With DFT (r2SCAN), we obtain for rhombohedral diboron trioxide (R3) an average volume per atom of 20.5 Å³/atom. When B2O3 (P3121) is measured, the volume is 9.05 Å³/atom (diffraction).

With r2SCAN+rVV10, we obtain for Na2TlGaSe4 (I-4) a ρ of 4.66 g/cm³ and a cohesive energy (E_coh) of 3.13 eV atom⁻¹.